Simulation summary

| compound | symmetry | system | method | remark | result | experiment |
|---|---|---|---|---|---|---|
| alpha-cristobalite SiO2 | P41212 | Sb substituting for Si, 25% Sb | r2SCAN | - | M_tot per cell 1 μ_B; maximum local spin moment 0.225 μ_B | - |
| B20 MnSi | - | (001) surface plane, d_slab = 8.9 Å | AM05 | - | work function φ 4.11 eV | - |
| CaF2 | Pnma | (010) surface, 3.6 Å film | PBE | - | surface energy 0.23 J m-2 | CaF2 (fluorite, Fm-3m): surface energy 0.45 J/m² (controlled cleavage) |
| Sb4S5Se | Cm, No. 8 | isolated sheet, 1 layer thick | PBE+D3(BJ) | - | cleaving energy 0.36 J m-2 | - |
| ZrTiSi2 | P21/m, No. 11 | (010) surface plane, d_slab = 5.5 Å | LDA | - | work function φ 4.14 eV | - |
| Co2NiSi6 | C2/m, No. 12 | neutral vacant nickel site (Va_Ni), simulation box of 36 atoms | r2SCAN | - | mean outward relaxation of the nearest neighbours around the defect -0.064 Å; largest host-atom relaxation distance 0.070 Å | - |
| TiO2(B) | - | (110) surface plane, d_slab = 10.7 Å | HSEsol | - | ionization potential (IP) 8.41 eV | TiO2 (P42/mnm): ionisation energy 7.67 eV (single crystal, (110) face, UPS work function plus XPS valence-band edge) |
| MnBr2 | - | isolated sheet | HSE06 | - | electron affinity (EA) 3.23 eV | - |
| Na3Ag2Cl5 | Immm | - | PBE+D3(BJ) | - | electron band mass 0.36 m₀ | - |
| Ta2Nb3N5 | P-6m2, No. 187 | neutral vacant niobium site (Va_Nb) (site 1 of 2), supercell size: 40 atoms, reference: pure elements | SevenNet-0 (machine-learned potential) | - | formation energy 1.50 eV | - |
| SnCSi10 | Pm, No. 6 | - | PBE | - | average volume per atom 19.4 Å³ per atom | - |
| Hf3Zr2N5 | R-3m, No. 166 | chlorine substitutional on nitrogen (Cl_N) (site 1 of 3), 6.67% Cl doping | PBEsol | - | DOS within ~0.4 eV of EF 0.332 states/eV per atom | - |
| AgCl | P63mc, No. 186 | (10-10) surface plane, d_slab = 7.3 Å | RPBE+D3 | doubtful: it includes the strain energy of another functional's geometry | surface energy 0.28 J m-2 | - |
| rocksalt SnTe | Fm-3m, No. 225 | (110) surface plane, d_slab = 9.0 Å | LDA | - | electron affinity (EA) 4.13 eV | SnTe (Fm-3m): electron affinity 4.2 eV (8e+20 carriers per cm³, from Al-Al2O3-SnTe junction, tunnelling) |
| Ge4Si | C2/m, No. 12 | - | PET-OMat-S (machine-learned potential) | - | average volume per atom 23.1 Å³ per atom | - |
| CsI | - | (110) film, about 11 Å thick, with Tl for the outermost Cs | HSEsol | - | ionization potential (IP) 6.44 eV | - |
| Y4Hf2TiSnO14 | C2/m, No. 12 | - | MACE-MPA-0 (machine-learned potential) | - | arithmetic mean of the Voigt and Reuss shear moduli 98.67 GPa; Young's modulus E in the Hill approximation 251.7 GPa; ω_max(Γ) of the simulation cell 756.9 cm⁻¹; formation energy referenced to the R-3m phases of Y4Ti3SnO14 and Y4Hf3SnO14 0.481 meV/atom; polycrystalline Poisson's ratio ν (Hill average) 0.275; polycrystalline longitudinal elastic wave velocity vl 7.022 km s⁻¹ | - |
| InAlPAs | R3m, No. 160 | germanium substitutional on aluminum (Ge_Al), 1 in every 7 substituted | r2SCAN | - | calculated widest gap in the density of states around EF 1.218 eV; calculated highest occupied to lowest unoccupied eigenvalue gap 0.000 eV | - |
| WMoS4 | P-6m2, No. 187 | neutral molybdenum interstitial (Mo_i), biaxially strained by -3% in the (0001) plane, cell of 24 atoms | PBE0 | doubtful | M_tot per cell 0.499 μ_B; maximum local spin moment 0.065 μ_B | - |
| Ga2NP | P3m1, No. 156 | (11-20) surface plane, d_slab = 5.3 Å | PBE | - | mean nearest-neighbour distance 2.024 Å; separation of the film's two opposite outermost atomic planes 4.360 Å; shortest interatomic distance d_min 1.873 Å | - |
| Y3Lu2AlO9 | P31m, No. 157 | - | PBE | - | E_form -3.37 eV per atom | - |
| CoPt2Ni3 | C2/m, No. 12 | - | PBE | - | DOS within ~0.2 eV of EF 1.295 states/eV per atom; spin polarisation near the Fermi level -70.35 %; maximum local spin moment 1.930 μ_B | - |
| In2SbCl | P-6m2, No. 187 | isolated sheet, 1 layer thick | rev-vdW-DF2 | - | mean nearest-neighbour distance 2.898 Å; vertical height h between the lowest and highest atoms 3.770 Å; lattice parameter a 4.900 Å | - |
| InGaPAs | P3m1, No. 156 | lead substitutional on indium (Pb_In), 1 in every 9 substituted | PBEsol | - | lattice parameter a 4.092 Å; lattice parameter c 6.725 Å; doped-site bond distance d_avg, averaged over the 4 nearest neighbours 2.677 Å; ΔV/V (per-atom volumes) 1.518 % | - |